Computed values

cubic Sr<sub>2</sub>ScSbO<sub>6</sub> (Fm-3m, No. 225) by r2SCAN → orientationally averaged electronic relative permittivity ε<sub>r</sub>,∞ 3.868, zero-frequency electronic refractive index (directional average) 1.967, double refraction (n<sub>e</sub> − n<sub>o</sub>) 0.000
delafossite AgAlO<sub>2</sub> (R-3m, No. 166) by r2SCAN → cell volume per atom 11 A^3/atom; vs measured: AgAlO2 (P63/mmc): volume 11.09 Å³/atom (diffraction)
rhombohedral ZnSiO<sub>3</sub> (R3c, No. 161) by PBEsol → hole eff. mass (directional harmonic avg.) 1.985 m₀, Hill shear modulus 146.0 GPa, modulus of elasticity (Hill average) 366.5 GPa, elastic stiffness coefficient c<sub>11</sub> 511.2 GPa, elastic stiffness coefficient c<sub>12</sub> 191.7 GPa
orthorhombic Nb<sub>4</sub>Ru (Fmmm, No. 69) by PBEsol → cell volume per atom 17 A^3/atom
orthorhombic Hg<sub>2</sub>ZnSeTe<sub>2</sub> (Imm2, No. 44), pressurized to 1.5 GPa by HSE06 → calculated minimum direct band gap 0.441 eV
orthorhombic CdBe<sub>3</sub>S<sub>3</sub>Se (Pmm2, No. 25), uniaxial strain ε = -3% along [100] by MACE-MPA-0 (machine-learned potential) → cell volume per atom 17 A^3/atom
orthorhombic Ta<sub>3</sub>Cu (Cmmm, No. 65) by PBEsol → cell volume per atom 16 A^3/atom
tetragonal SrMg<sub>2</sub>H<sub>6</sub> (P4/mmm, No. 123) by N12 → effective mass of electrons 0.48 m₀
ZnPd2Cu (Fm-3m), -1.6% biaxial strain in the (110) plane by WC → density of states within about 0.2 eV of the Fermi energy 0.174 states/eV per atom, mean Fermi velocity ⟨v<sub>F</sub>⟩ 9.506 10⁵ m/s
CsCl-type CoSi, under biaxial strain of -1.5% in the (001) plane by r2SCAN → lowest zone-centre optic mode frequency (negative when imaginary) 296.0 cm-1
ScPd2ZnGa2 (P-3m1), on the lattice of ScPd2AgGa2 by HSE06 → calculated bandgap energy 0.0 eV
orthorhombic Ba<sub>4</sub>Li<sub>3</sub>AgAs<sub>4</sub> (Imm2, No. 44) by HSE06 → calculated minimum direct band gap 1.452 eV
cubic RuZn<sub>6</sub> (Fm-3m, No. 225) by PET-MAD-S 1.6 (machine-learned potential) → Hill shear modulus 68.70 GPa, modulus of elasticity (Hill average) 170.2 GPa, elastic stiffness coefficient c<sub>11</sub> 172.1 GPa, elastic stiffness coefficient c<sub>12</sub> 76.77 GPa, elastic stiffness coefficient c<sub>44</sub> 87.78 GPa, VRH Poisson's ratio 0.239
MgSnTeO6 (P312) by HSE06 → calculated bandgap energy 4.0 eV
tetragonal KPbSb (P4/nmm, No. 129) by LDA → density of states within about 0.2 eV of the Fermi energy 0.368 states/eV per atom
tetragonal ordered Mg<sub>0.5</sub>Zn<sub>0.5</sub>Te (P-4m2, No. 115), uniaxial strain ε = +1.2% along [001] by PBEsol → elastic strain energy 0.422 meV atom⁻¹, σ (uniaxial, tension positive) 0.391 GPa
CsAlS2 (C2/c), +2.4% uniaxial strain along [010], other dimensions held by PBEsol → elastic strain energy 1.192 meV atom⁻¹, σ (uniaxial, tension positive) 0.510 GPa
MgMoN2 (P63/mmc), +1% uniaxial strain along [0001] by HSE06 → calculated bandgap energy 1.4 eV
wurtzite AlSb, +1.5% (0001) biaxial strain, out-of-plane dimension fixed by DD-r²SCANH → calculated bandgap energy 1.5 eV; vs measured: unstrained AlSb (F-43m): band gap 1.6 eV (300 K)
Pb2Be2SSe3 (P3m1) by PBEsol (remark: without LO-TO splitting) → top zone-centre optical mode 459 cm-1
Sr2Ag2AsPO8 (Amm2), +2% uniaxial strain along [010] by PET-MAD-S 1.6 (machine-learned potential) → cell volume per atom 15 A^3/atom
monoclinic Cs<sub>5</sub>H<sub>3</sub>F<sub>2</sub> (C2/m, No. 12), under biaxial strain of -2.4% in the (001) plane by PBEsol → calculated minimum direct band gap 2.714 eV
WRu3AlGa (I4/mmm) by r2SCAN → bulk elastic modulus 244 GPa
trigonal Y<sub>2</sub>ZrN<sub>3</sub> (P-3m1, No. 164) by HSE06 → lowest zone-centre optic mode frequency (negative when imaginary) 134.3 cm-1
orthorhombic LaYCo<sub>2</sub>Ge<sub>2</sub>Si<sub>4</sub> (Amm2, No. 38) by GAM → cell volume per atom 16 A^3/atom
Li2InGaO4 (I-4), at 3 GPa by PBEsol → cell volume per atom 11 A^3/atom
CsKBe2Br6 (Cm) by LAK → cell volume per atom 32 A^3/atom
tetragonal CoNi<sub>2</sub>Ga (P4/mmm, No. 123), uniaxial strain ∥ [001]: -3%, transverse dimensions constant by r²SCAN+rVV10 → magnetic moment per atom 0.5 μB per atom
BaAuIn5 (P4/mmm) by SG4 (remark: without LO-TO splitting) → top zone-centre optical mode 149 cm-1
Nb7Au (P4/mmm) by PBEsol → elastic stiffness coefficient c<sub>33</sub> 279.8 GPa, elastic stiffness coefficient c<sub>44</sub> 51.16 GPa, VRH Poisson's ratio 0.386, longitudinal wave velocity of the polycrystalline aggregate 5.000 km s⁻¹, aggregate shear-wave velocity V<sub>S</sub> 2.156 km s⁻¹, Debye temperature derived from elastic moduli 279.7 K
orthorhombic GaAlNAs (P222<sub>1</sub>, No. 17), under biaxial strain of -2% in the (010) plane by r2SCAN (remark: doubtful: the average over energy may be far from the value at the Fermi level itself, and can even change the other way) → density of states within about 0.2 eV of the Fermi energy 0.149 states/eV per atom
cubic Rb<sub>2</sub>NaBaF<sub>6</sub> (Fm-3m, No. 225) by PET-MAD-S 1.6 (machine-learned potential) → cell volume per atom 20 A^3/atom